DFT results

We ran DFT-LDA on Mg2PbZnTe4 (R3m) and found that its hole effective mass m_h* harmonically averaged over directions is 0.816 m0.
When HfMoN2 (P-3m1) (-4.5% biaxial strain parallel to (0001)) is calculated with PET-OMat-S (machine-learned potential), the energy difference ΔE with respect to the unstrained lattice is 55.54 meV per atom and the average in-plane stress (tensile positive) is -21.23 GPa.
We ran DFT (PBEsol) on silver(I) bromide (F-43m) and found that its cell volume per atom is 28.9 Å^3/atom. As measured, AgBr (Fm-3m) has a volume of 24.04 Å³/atom (diffraction).
When La2SSe2 (P-6m2) (+2.4% equibiaxial strain in (10-10), other strain components zero) is calculated with GW (G₀W₀@PBE), the theoretical energy gap is 2.02 eV.
When Sc2TaBiO8 (I-4) is calculated with r2SCAN meta-GGA, the formation energy per atom is -2.76 eV atom⁻¹.
When YSc3InN5 (Cmmm) is calculated with DFT (PBEsol), the cell volume per atom is 12.2 Å^3/atom.
When ZrW2VSi4 (Pm) is calculated with DFT (PBEsol), the density is 8.922 g/cc, the nearest-neighbor distance averaged over all atoms is 2.504 Å, the unit-cell parameter a is 4.845 Å, the b-axis lattice constant is 4.001 Å, the c is 5.978 Å and the conventional unit cell angle β is 92.08 degrees.
We ran PW91 on CaCu5-type lanthanum pentanickel (P6/mmm) (-1.6% biaxial strain parallel to (0001)) and found that its magnetic moment per atom is 0.23 μ_B/atom.
When ilmenite cadmium metastannate is calculated with DFT-LDA, the m_e* is 0.18 m0.
When HfZr3O8 (P-4m2) (-3% uniaxial strain along [001]) is calculated with PET-MAD-S 1.6 (machine-learned potential), the cell volume per atom is 11.0 Å^3/atom.
We ran EAM (force field) on ZrTi2 (P6/mmm) (+1.5% biaxial strain parallel to (0001)) and found that its cell volume per atom is 20.0 Å^3/atom.
We ran DFT (PBE) on ScInAl2O6 (R3) (-4.5% [0001] uniaxial strain, lateral dimensions fixed) and found that its m_e* is 0.41 m0.